DFT results

According to r2SCAN0, SrCaHf2N4 [P4mm, #99] has a computed electronic band gap of 3.77 eV.
At the r²SCAN level, NaInSe2 [I-42d, #122] shows a volume per atom of 30.4 Å³ per atom. When NaInSe2 (R-3m) is measured, the volume is 23.79 Å³/atom (diffraction).
According to GGA-PBEsol, BeHg2ZnTe4 [Pmm2] (remark: without LO-TO splitting) has a highest phonon wavenumber at q = 0 (without LO–TO splitting) of 421 1/cm.
According to MACE-MPA-0 (machine-learned potential), MgSc2Se [R-3m] has an E_form of -0.75 eV atom⁻¹.
At the GGA-PBEsol level, Ga3In2N4Sb [Cm] shows a volume per atom of 15.4 Å³ per atom.
According to HSE, CaYAu2Ge2 [P-3m1, #164] has a volume per atom of 21.7 Å³ per atom.
At the HSEsol level, HfMoS3Te [P3m1, #156] shows a computed electronic band gap of 0.00 eV.
According to r²SCAN, Ba2Ni2SnSbGe4 [Amm2] has a lowest zone-center optical phonon frequency (negative if imaginary) of 67.72 1/cm.
At the GGA-PBEsol level, Na2CuAg3Cl6 [C2, #5] (biaxially strained by -2.4% in the (100) plane) (remark: without LO-TO splitting) shows a highest phonon wavenumber at q = 0 (without LO–TO splitting) of 246 1/cm.
At the HSE level, Rb2MnCl5Br [I4mm, #107] shows a maximum site-projected spin moment of 3.292 μB.
At the EAM (force field) level, Ti2Pd [Fmmm, #69] shows a volume per atom of 17.2 Å³ per atom. In the lab, Ti2Pd (I4/mmm) shows a volume of 16.00 Å³/atom (diffraction).
At the SevenNet-0 (machine-learned potential) level, ScTi5Ru2Al4 [I4mm, #107] shows a Hill shear modulus of 22.12 GPa, a Hill-averaged Young's modulus of 62.16 GPa, a highest zone-center phonon frequency of the computed cell of 259.0 1/cm, an excess enthalpy over a mechanical mixture of P4/mmm Sc3RuAl2 and P4/mmm Ti3RuAl2 of -3.228 meV/atom, a Poisson's ratio (Hill) of 0.405 and a longitudinal sound speed in the polycrystalline material of 5.223 km s⁻¹.